{"formula": "GaVZr", "sg": "#139", "case": "in the ZrVSn lattice", "xc": "PET-OMat-S (machine-learned potential)", "remark": "without LO-TO splitting", "highest phonon wavenumber at q = 0 (without LO–TO splitting) [cm-1]": 204}
{"formula": "SnTi₂", "sg": "#194", "case": "at 12 GPa", "xc": "hybrid DFT (HSE06)", "remark": "without LO-TO splitting", "highest phonon wavenumber at q = 0 (without LO–TO splitting) [cm-1]": 333}
{"formula": "chalcopyrite As₂MgSi", "sg": "#122", "case": "+1.5% (001) biaxial strain", "xc": "hybrid DFT (HSE06)", "lattice constant a [Å]": 6.009, "length of lattice vector c [Å]": 10.46, "density ρ [g/cm³]": 3.557, "⟨dNN⟩ [Å]": 2.432, "shortest bond length from Mg to its first coordination sphere [Å]": 2.641, "longest Mg–neighbour distance in the first coordination sphere [Å]": 2.641, "lab value": "unstrained As2MgSi (I-42d): a = 5.908, c = 10.6 Å"}
{"formula": "AsCo₄S₄Sb₃", "sg": "#1", "xc": "DFT (r2SCAN)", "effective mass of electrons [m_e]": 2.36}
{"formula": "Mg₂SnTi", "sg": "#123", "xc": "DFT (LDA)", "volume per atom [A^3/atom]": 19.0}
{"formula": "NbF4", "sg": "I4/mmm", "xc": "optB86b-vdW", "volume per atom [A^3/atom]": 13.4}
{"formula": "IrNbTi₂", "sg": "#131", "xc": "r²SCAN+SOC", "density of states N(E) averaged over approximately EF ± 0.2 eV [states/eV per atom]": 1.042}
{"formula": "Mo₂NiRu", "sg": "#47", "xc": "DFT (LDA)", "density of states N(E) averaged over approximately EF ± 0.2 eV [states/eV per atom]": 0.920, "mean Fermi velocity ⟨vF⟩ [10⁵ m/s]": 3.635}
{"formula": "CaPSc", "sg": "#129", "xc": "OFR2", "density of states N(E) averaged over approximately EF ± 0.2 eV [states/eV per atom]": 0.807}
{"formula": "CuLaO₃", "sg": "#167", "xc": "hybrid DFT (HSE06)", "volume per atom [A^3/atom]": 11.4, "lab value": "volume = 11.54 Å³/atom (diffraction)"}
{"formula": "Al₃BP₄", "sg": "#38", "xc": "PET-MAD-S 1.6 (machine-learned potential)", "average κL at 300 K [W/(m·K)]": 45.59, "orientation-averaged phonon thermal conductivity at 300 K for isotopically pure material [W/(m·K)]": 45.74}
{"formula": "TaNbV3", "sg": "Cm", "case": "at 3 GPa", "xc": "DFT (r2SCAN)", "remark": "without LO-TO splitting", "highest phonon wavenumber at q = 0 (without LO–TO splitting) [cm-1]": 232}